Calculated properties

DFT-HSE06 predicts that Hf$_2$SnGeO$_8$ in C222 has a theoretical energy gap of 4.78 eV.

DFT-HSE06 predicts that Sr2SiF8 in C2/m (+2% uniaxial strain along [001]) has a theoretical energy gap of 8.83 eV.

evGW0@r2SCAN predicts that KLiO in Cmce (+0.75% [100]/[010] shear strain) has a theoretical energy gap of 5.06 eV.

r2SCAN+SOC gives MoTiSiGe$_3$ in C2 (-2.25% equibiaxial strain in (010), other strain components zero) a theoretical energy gap of 0.00 eV.

HISS gives TaTi$_2$Mo$_5$ in I4/mmm a theoretical energy gap of 0.00 eV.

DFT-HSE06 predicts that ScZnPO in P4/nmm has a theoretical energy gap of 1.58 eV.

Experiment gives unstrained BeTe (F-43m) a band gap of 2.8 eV (indirect). DFT-HSE06 gives zinc-blende BeTe (+1.5% equibiaxial strain in (111), other strain components zero) a theoretical energy gap of 2.71 eV.

DSH predicts that Li$_2$CdThTe$_4$ in P2/m has a theoretical energy gap of 1.42 eV.

DFT-r2SCAN predicts that InAl$_2$Ga$_2$As$_5$ in Imm2 has a theoretical energy gap of 1.30 eV.

DFT-HSE06 predicts that ordered Al$_{0.5}$Ga$_{0.5}$O in Cc has a theoretical energy gap of 3.64 eV.

sX-LDA gives La$_2$Zn$_2$PSbO$_2$ in P4mm (ε_[100] = -1.5%, uniaxial) a theoretical energy gap of 0.59 eV.

rVV10 gives SnPdTe$_3$S in Cm a theoretical energy gap of 0.00 eV.

DFT-HSE06 predicts that ordered Ba$_{0.8}$Ca$_{0.2}$Se in R$\bar{3}$m (+3.38% [0001]/[1$\bar{1}$00] shear strain) has a theoretical energy gap of 2.62 eV.

DFT-HSE06 predicts that KCaBiI$_6$ in P312 ((0001) in-plane biaxial strain of +1.6%) has a theoretical energy gap of 3.65 eV.

DFT-HSE06 predicts that Na$_2$CuAs in Cmcm has a theoretical energy gap of 1.29 eV.

DFT-HSE06 predicts that LiCuIn$_2$Te$_3$Se in Cm has a theoretical energy gap of 1.12 eV.

mBEEF predicts that Y$_3$GeTe$_2$ in C2/m has a theoretical energy gap of 0.00 eV.

DFT-HSE06 predicts that ordered AlP$_{0.6}$As$_{0.4}$ in Cm has a theoretical energy gap of 2.12 eV.

DFT-HSE06 predicts that In$_3$Al$_2$Sb$_2$As$_3$ in R3m has a theoretical energy gap of 0.23 eV.

GW (G0W0 from HSE06) gives Al3InP2Sb2 in Cm a theoretical energy gap of 1.38 eV.

DFT-HSE06 gives OP2TiZr in C2/m, no. 12 a theoretical energy gap of 0.00 eV.

When CdSe (P63mc) is measured, the band gap is 1.7 eV (bulk). OFR2 predicts that CdSe in P4$_2$/mnm has a theoretical energy gap of 0.92 eV.

DFT-HSE06 gives BiTeO in I4/mmm (on the lattice of BiSeO) (remark: doubtful) a theoretical energy gap of 0.22 eV.

Experiment gives MoTe2 (2H hexagonal, P63/mmc) a band gap of 0.83 eV. PBEsol+DMFT predicts that MoTe2 in P-6m2 has a theoretical energy gap of 0.97 eV.

DFT-HSE06 gives Eu$_3$InO in Pm$\bar{3}$m a theoretical energy gap of 0.00 eV.

PBEsol+SOC gives SrHfSb in I4/mmm a theoretical energy gap of 0.00 eV.

DFT-HSE06 predicts that BeHF in I2$_1$2$_1$2$_1$ (-3% equibiaxial strain in (100), other strain components zero) has a theoretical energy gap of 8.16 eV.

DFT-HSE06 gives Nb$_2$CuC in R$\bar{3}$m (lattice fixed to that of Nb$_2$AuC) a theoretical energy gap of 0.00 eV.

DFT-r2SCAN predicts that HfSn$_2$SiO$_8$ in Cmm2 has a theoretical energy gap of 2.79 eV.

CAM-B3LYP gives ordered PbS$_{0.6}$Se$_{0.4}$ in R$\bar{3}$m (ε_[0001] = -4.5%, uniaxial) a theoretical energy gap of 2.77 eV.

DFT-HSE06 gives CdMgZnS$_3$ in Cc a theoretical energy gap of 3.18 eV.

DFT-r2SCAN gives PtAu2In in I-4m2 a theoretical energy gap of 0.00 eV.